How well do first-principles methods describe Fe2N (P-3m1)?

Lattice constant c: calculated: DFT (PBEsol) 4.132 Å | lab: 4.41 Å (electron diffraction)